## Cd₄BeSe₅ (I4̄)
HISS results
theoretical Eg^dir: 2.320 eV

## BaFeRhP2 (I-4m2)
BLYP results
density of states N(E) averaged over approximately EF ± 0.2 eV: 0.434 states/eV per atom

## pyrochlore lutetium digermanate (Fd3̄m)
r2SCAN+rVV10 results
atomic volume: 10.7 Å³/atom
measured: Lu2Ge2O7 (P41212): volume = 12.57 Å³/atom (diffraction)

## L12 Pd₃V
SevenNet-0 (machine-learned potential) results
remark: not the ground state
bulk elastic modulus: 159 GPa
measured: Pd3V (I4/mmm): bulk modulus = 180.3 GPa (ultrasonic sound velocities at 10 MHz)